optB88-vdW run on 1T-TiSSe in P3m1 finished: K0 = 39 GPa
DFT (PBEsol) run on CuAu-ordered copper indium disulfide, at 2 GPa finished: K0 = 86 GPa [experimental value: CuInS2 (I-42d) at ambient pressure: bulk modulus 75 GPa]
PET-OMAD-S (machine-learned potential) run on CdHg3S2Se2 in P3m1 finished: K0 = 54 GPa
PET-OMat-S (machine-learned potential) run on Al3AsSb2 in P3m1 finished: K0 = 53 GPa
PET-MAD-S 1.6+D3(BJ) (machine-learned potential) run on SnSSe in P2/m finished: K0 = 37 GPa
SevenNet-0 (machine-learned potential) run on 2H delafossite copper indium oxide finished: K0 = 127 GPa
PET-OMat-S (machine-learned potential) run on hcp Ir in P63/mmc finished: K0 = 335 GPa [experimental value: Ir (fcc, Fm-3m): bulk modulus 383 GPa (powder, 300 K, diamond-anvil cell x-ray diffraction)]
DFT (PBE) run on NiAs-type PtBi in P63/mmc finished: K0 = 107 GPa
DFT (PBE) run on Ag2AlGaTe4 in I-4 finished: K0 = 42 GPa
DFT (PBEsol) run on spinel MgRh2O4 in Fd-3m finished: K0 = 187 GPa
PET-OMAD-S (machine-learned potential) run on CsHgIBr2 in P4/mmm finished: K0 = 25 GPa
PET-OMat-S (machine-learned potential) run on chromium iron boride CrFeB₄ in P6̄m2 finished: K0 = 262 GPa